How well do first-principles methods describe Dy2Ti3Si4 (P41212)?

Volume
- calculated, r2SCAN: 17.82 Å³/atom
- measured: 17.33 Å³/atom (diffraction)